Calculated properties

1. Zr2TeSeS2 [P2/m, #10], 2/2 superlattice: r²SCAN+D3(BJ) enthalpy of formation -1.57 eV/atom
2. W2CoNi [I4/mmm, #139]: RPA@PBEsol (remark: doubtful: it includes the strain energy of another functional's geometry) enthalpy of formation 0.12 eV/atom
3. Ag2BiSb [Pma2, #28], 2/2 superlattice: r2SCAN enthalpy of formation 0.11 eV/atom
4. Cs2BaSrSb2 [Pccm, #49], 1/1 superlattice: r2SCAN enthalpy of formation -0.99 eV/atom
5. HgGeS [Pmmn]: PET-OMAD-S+D3(BJ) (machine-learned potential) enthalpy of formation -0.23 eV/atom
6. ordered Pd2Al1.5Ga1.5 [P2/m, #10], 1/1 superlattice: r²SCAN+rVV10 (remark: doubtful: it includes the strain energy of another functional's geometry) enthalpy of formation -0.67 eV/atom
7. Zn2SnGeAs4 [Pc, #7], 2/2 superlattice: HSE06 (remark: doubtful: a label or description may not fit the structure that was computed) enthalpy of formation -0.25 eV/atom
8. Cu3FeSe4 [P-43m, #215]: LDA enthalpy of formation -0.18 eV/atom
9. Ba2TaNbO6 [P4/mmm], 1 + 1 superlattice: r2SCAN enthalpy of formation -3.18 eV/atom
10. SrNi2Ge [R-3m]: PBEsol enthalpy of formation -0.43 eV/atom
11. TaSi2 [Pnma, #62]: r2SCAN enthalpy of formation -0.36 eV/atom; vs expt.: TaSi2 (hexagonal, P6222): formation enthalpy = -28.5 kcal/mol (298 K)
12. AgGaS2 [P-4m2, #115]: HSE06 enthalpy of formation -0.61 eV/atom; vs expt.: AgGaS2 (I-42d): formation enthalpy = -302.8 kJ/mol (298 K, EMF)
13. Nb2ZrTiSi4 [Pm]: SevenNet-0 (machine-learned potential) enthalpy of formation -0.76 eV/atom
14. LaYAs2Te2 [Pmc21, #26], 1/1 superlattice: HSE06 (remark: doubtful: it includes the strain energy of another functional's geometry) enthalpy of formation -1.39 eV/atom
15. CsPbP [R3m, #160]: WC (remark: doubtful: it includes the strain energy of another functional's geometry) enthalpy of formation -0.29 eV/atom
16. D03-ordered Fe3Al: PET-OMat-S (machine-learned potential) enthalpy of formation -0.19 eV/atom; vs expt.: formation enthalpy = -78 kJ/mol (assessed experimental data)